CsAsS6 [Pmn21] | r2SCAN+rVV10 | K0 12 GPa
LiPO3NH3 [R3] | r²SCAN | K0 30 GPa
La2CoHfO6 [P21/c] | r2SCAN+U | K0 158 GPa
Ta5Ge3 [I4/mcm] | r²SCAN | K0 210 GPa
Cu3CdPd12S7 [R3m] | r²SCAN | K0 127 GPa
cubic perovskite SrTaO3 [Pm-3m] | r2SCAN+rVV10 | K0 205 GPa
Sc4C2SBr [P-6m2] | r²SCAN | K0 106 GPa
BiCu6O8 [R-3] | r²SCAN | K0 146 GPa
C54 NbSi2 | r²SCAN | K0 169 GPa; vs lab value: NbSi2 (P6222): bulk modulus = 191.5 GPa (single crystal, resonant ultrasound spectroscopy)
Mg2Pt3O8 [P4332] | r²SCAN | K0 135 GPa
HfFe2Co3 [P-3m1] | r²SCAN | K0 176 GPa
K2Nb3O6 [P63/mcm] | r²SCAN | K0 126 GPa